DFT results

Crystal & Space group & Functional & Result & experiment \\
\hline
PON (phosphoryl nitride) & P3$_{2}$, no. 145 & r²SCAN & ρ$_{calc}$ 3.02 g/cm3; cohesive energy of the solid 4.93 eV per atom & - \\
TiRu$_{2}$Sb (100) & I4/mmm, no. 139 & r2SCAN+rVV10 & workfunction 4.26 eV & - \\
Ta$_{2}$Fe$_{3}$Mn$_{3}$O$_{12}$ & P1, no. 1 & r²SCAN & site magnetic moment (max.) 4.01 Bohr magnetons; saturation magnetisation μ_0M_s 0.05 T; energy gain of the FM state over the most stable alternative spin configuration -147.4 meV per magnetic atom & - \\
ReCrB & Cmc2$_{1}$, no. 36 & r²SCAN & ρ$_{calc}$ 13.23 g/cm3; cohesive energy of the solid 6.02 eV per atom; density of states at the Fermi energy 0.651 per eV per atom & - \\
OsSbSe & P2$_{1}$/c, no. 14 & r2SCAN+rVV10 & ρ$_{calc}$ 10.84 g/cm3; formation energy with respect to competing phases -71 meV per atom; cohesive energy of the solid 4.94 eV per atom & density = 10.89 g/cm³ (arsenopyrite type, 298 K, X-ray density) \\
Tl$_{2}$Ti$_{2}$C & P6$_{3}$/mmc, no. 194 & r²SCAN & shear modulus of elasticity 59.3 GPa; modulus of elasticity in tension 149 GPa & - \\
La2CCl2 & P-3m1 & HSE & theoretical energy band gap 1.13 eV & - \\
CuAgLu$_{2}$Se$_{4}$ & P2/m, no. 10 & r2SCAN+rVV10 & ρ$_{calc}$ 7.76 g/cm3; formation energy with respect to competing phases 20 meV per atom; cohesive energy of the solid 4.75 eV per atom & - \\
PdNa$_{2}$H$_{3}$ & Cmmm, no. 65 & HSE & formation energy -0.31 eV per atom & - \\
Sn$_{4}$MoTi & I4/mcm, no. 140 & r²SCAN & ρ$_{calc}$ 7.90 g/cm3; cohesive energy of the solid 3.99 eV per atom; density of states at the Fermi energy 0.318 per eV per atom & - \\
RhPSe & Pca2$_{1}$, no. 29 & r2SCAN+rVV10 & volume 16.4 Å3/atom & - \\
Al$_{2}$TlAsO$_{6}$ & P$\bar{3}$, no. 147 & r2SCAN+rVV10 & incompressibility 55 GPa & - \\
K3SbS4 & I-43m & r2SCAN+rVV10 & volume 28.0 Å3/atom & K3SbS4 (Cmc21): volume = 29.12 Å³/atom (diffraction) \\
CaY & Pm-3m & GGA-PBE & ρ$_{calc}$ 2.99 g/cm3; formation energy with respect to competing phases 170 meV per atom; cohesive energy of the solid 2.88 eV per atom; density of states at the Fermi energy 1.80 per eV per atom & - \\
RbReO$_{4}$ (rubidium perrhenate) & I4$_{1}$/amd, no. 141 & HSE & theoretical direct gap E$_{g}$^dir 5.89 eV & - \\
W$_{2}$BaRb$_{2}$O$_{8}$ & R$\bar{3}$m, no. 166 & r²SCAN & ρ$_{calc}$ 5.59 g/cm3; formation energy with respect to competing phases -1 meV per atom; cohesive energy of the solid 5.85 eV per atom & - \\
ScRb$_{3}$Br$_{6}$ & Fm$\bar{3}$m, no. 225 & r2SCAN+rVV10 & formation energy -1.94 eV per atom & - \\
AuCuTe$_{4}$ & P2/c, no. 13 & r²SCAN & formation energy -0.08 eV per atom & - \\
AlLuCaO$_{4}$ & P4/nmm, no. 129 & r²SCAN & ρ$_{calc}$ 6.28 g/cm3; formation energy with respect to competing phases 69 meV per atom; cohesive energy of the solid 6.49 eV per atom & - \\
ZnCu$_{2}$O$_{4}$ & P2/c, no. 13 & r²SCAN & volume 11.1 Å3/atom & - \\
TaMn & R-3m & r²SCAN & formation energy -0.07 eV per atom & - \\
KSbO$_{3}$ (potassium metaantimonate) & P$\bar{3}$1m, no. 162 & r²SCAN & volume 16.6 Å3/atom & KSbO3 (R-3): volume = 15.11 Å³/atom (diffraction) \\
FeSi (iron monosilicide) & Pm$\bar{3}$m, no. 221 & GGA-PBE & shear modulus of elasticity 110.5 GPa; modulus of elasticity in tension 287 GPa & FeSi (P213): shear modulus = 116.5 GPa (ultrasonic interferometry with synchrotron X-rays), Young's modulus = 310 GPa \\
Ca3Al4Si2 & P-62m & r²SCAN & formation energy -0.39 eV per atom & - \\